Calculated properties

Al3VO4Cl4 (space group Fmm2), constrained to the Sc3VO4Cl4 lattice
functional: r2SCAN+D3(BJ)-ATM
maximum site-projected spin moment: 1.683 μB

Rb2V2Br5Cl (space group Amm2)
functional: LDA
remark: not the ground state
maximum site-projected spin moment: 2.869 μB

CaVZnF6 (space group P312), ε_biax = +3.6% in the (0001) plane
functional: CAM-B3LYP
maximum site-projected spin moment: 2.466 μB
strain energy Es: 11.11 meV/atom
average in-plane stress (tensile positive): 3.763 GPa

As2CuO4 (space group P4/ncc)
functional: r²SCAN
remark: not the ground state
maximum site-projected spin moment: 0.639 μB

BaMoPO6 (space group P312)
functional: r²SCAN
remark: not the ground state
maximum site-projected spin moment: 0.613 μB

CaInVF6 (space group P312)
functional: r²SCAN
maximum site-projected spin moment: 1.649 μB

NbMoSeTe3 (space group P3m1)
functional: vdW-DF-C09
remark: doubtful: a missing or small moment may come from starting with too little spin, or none
maximum site-projected spin moment: 0.000 μB

NdNi4Cd (space group F-43m)
functional: PBEsol
maximum site-projected spin moment: 2.986 μB

NiCN2 (nickel carbodiimide) (space group P-6m2), at a pressure of 4 GPa
functional: BEEF-vdW
maximum site-projected spin moment: 1.297 μB

Sc4LiCu (space group Cmmm)
functional: LDA
remark: doubtful: a missing or small moment may come from starting with too little spin, or none
maximum site-projected spin moment: 0.000 μB

Ag3UO4 (space group I4/mmm)
functional: r²SCAN
maximum site-projected spin moment: 0.840 μB

MoN2F4 (space group P-1), -0.8% [100] uniaxial strain
functional: LDA
maximum site-projected spin moment: 0.968 μB

MnTiF6 (manganese hexafluorotitanate) (space group Fm-3m), -1% [111] uniaxial strain
functional: MS-B86bl
maximum site-projected spin moment: 4.625 μB
strain energy Es: 0.319 meV/atom
uniaxial tensile stress (negative in compression): -0.443 GPa

PuCl3 (plutonium trichloride) (space group P6_3/m), ε_biax = +3% in the (0001) plane
functional: r²SCAN
maximum site-projected spin moment: 4.800 μB
strain energy Es: 6.343 meV/atom
average in-plane stress (tensile positive): 1.248 GPa

CaVO3 (space group Cmcm)
functional: HSE06
maximum site-projected spin moment: 0.788 μB

CdI2-type vanadium diiodide (space group P-3m1), -3% [1-100] uniaxial strain
functional: HSE06+D3
maximum site-projected spin moment: 2.697 μB
strain energy Es: 4.967 meV/atom
uniaxial tensile stress (negative in compression): -1.559 GPa

BaSr2NiO4 (space group C2/c)
functional: RS-DDH
maximum site-projected spin moment: 1.465 μB

InGeCrF6 (space group P3), +1.5% [11-20] uniaxial strain
functional: TASK
maximum site-projected spin moment: 3.061 μB

ordered GdInSe2.5S0.5 (space group Cm)
functional: rev-vdW-DF2+U
maximum site-projected spin moment: 6.873 μB

MnGa2Se4 (manganese gallium selenide) (space group I-4), ε_biax = -2.4% in the (001) plane
functional: PBEsol
maximum site-projected spin moment: 4.153 μB
strain energy Es: 4.180 meV/atom
average in-plane stress (tensile positive): -1.204 GPa
expt.: unstrained MnGa2Se4 (I-4): ordered moment 4.8 μB (for Mn, neutron powder diffraction at 4.2 and 3 K)

PbCrF6 (space group R-3), constrained to the PbMoF6 lattice
functional: r²SCAN
remark: doubtful: it relaxed to a cell whose proportions differ from the given one's by over 8%
maximum site-projected spin moment: 1.731 μB

NiCuC4N4 (space group Cmcm)
functional: PBEsol+SOC
maximum site-projected spin moment: 0.609 μB
maximum absolute m_orb over all atomic sites: 0.026 μB

LiYNiSi (space group F-43m), constrained to the LiYPdSi lattice
functional: TASK
maximum site-projected spin moment: 0.000 μB

VS2 (vanadium disulfide) (space group P6_3/mmc), constrained to the NbS2 lattice
functional: rVV10
maximum site-projected spin moment: 1.013 μB